Computed values

formula  symmetry  system  method  remark  result  experiment
inverse perovskite Ca$_{3}$OSn  -  -  HSE06 hybrid DFT  -  lattice constant a 4.832 Å; density 3.752 g/cm³; mean distance to the nearest neighbour 2.616 Å; shortest distance from Sn to its first shell of neighbours 3.417 Å; longest distance from Sn to its first shell of neighbours 3.417 Å  a = 4.827 Å (single crystal, 295 K, single-crystal X-ray diffraction)
Ni-Ir-Cu compound Ni$_{4}$IrCu$_{2}$  C2/m, monoclinic  -  r2SCAN meta-GGA  -  density of states within about 0.2 eV of the Fermi level 1.282 states/eV per atom; shear modulus (Hill average) 92.15 GPa; Young's modulus (Hill average) 243.2 GPa; Poisson's ratio (Hill average) 0.320; longitudinal speed of sound in a polycrystal 5.470 km/s; transverse speed of sound in a polycrystal 2.817 km/s  -
palladium tin sulfide (PdSnS)  Pca2$_{1}$, orthorhombic  -  r2SCAN meta-GGA  -  lattice constant a 6.184 Å; lattice constant b 6.188 Å; lattice constant c 6.152 Å; density 7.255 g/cm³; mean distance to the nearest neighbour 2.503 Å  -
Cd-Ni compound CdNi$_{2}$  Pnma, orthorhombic  -  HSE12s  doubtful: the cell isn't fully relaxed  net moment 0.7 μB per atom  -
SnP (tin monophosphide)  Cmc2$_{1}$, orthorhombic  -  r2SCAN+D3(BJ)  -  mean electron mass 0.35 electron masses  -
Ag-Cu-Al compound Ag$_{2}$CuAl  P4/mmm, tetragonal  -  HISS  doubtful: it relaxed to a cell whose proportions differ from the given one's by over 8%  calculated band gap 0.0 eV  -
TaCo4Ge5  P4/mmm  -  r2SCAN+rVV10  -  net moment 0.4 μB per atom  -
Hf-Rh-Pb compound Hf$_{6}$RhPb$_{2}$  P$\bar{6}$2m, hexagonal  uniaxial [0001] strain of -1%  r2SCAN-L  -  density of states within about 0.2 eV of the Fermi level 0.737 states/eV per atom  -
Ta-Co-Ag compound TaCoAg  Cmcm, orthorhombic  uniaxial [010] strain of +1.6%  EAM (force field)  -  energy relative to the unstrained cell 1.195 meV/atom; uniaxial stress, positive in tension 1.522 GPa  -
magnesium niobium selenide (Mg$_{4}$Nb$_{2}$Se$_{9}$)  P6$_{3}$/m, hexagonal  -  TM  -  volume 23 Å³ per atom  -
Ti-Nb-Co compound TiNbCo$_{6}$  Fm$\bar{3}$m, cubic  -  DFT (PBEsol)  -  energy of formation -0.3 eV per atom  -
I$_{3}$N$_{3}$W$_{2}$  Pm, monoclinic  -  rev-vdW-DF2  doubtful  density of states within about 0.2 eV of the Fermi level 0.392 states/eV per atom  -
beryllium mercury sulfide (BeHg$_{3}$S$_{4}$)  P$\bar{4}$3m, cubic  biaxially strained by +2.4% in the (001) plane, cell otherwise fixed  r2SCAN meta-GGA  doubtful  hole mass (harmonic mean over directions) 0.922 m_e  -
CaO$_{8}$S$_{2}$Sr  R$\bar{3}$, rhombohedral  uniaxial [0001] strain of +0.8%  r2SCAN meta-GGA  -  mean electron mass 0.49 electron masses  -
Zn4Sb2S  I4/mmm  -  r2SCAN meta-GGA  -  density 5.688 g/cm³; mean distance to the nearest neighbour 2.421 Å; lattice constant a 4.883 Å; lattice constant c 13.15 Å; mean distance from the Zn site to its 2 nearest neighbours 2.438 Å  -
molybdenum zinc carbide (Mo$_{2}$ZnC)  R3m, rhombohedral  -  PET-OMAD-S (machine-learned potential)  without LO-TO splitting  top optical phonon 659 cm⁻¹  -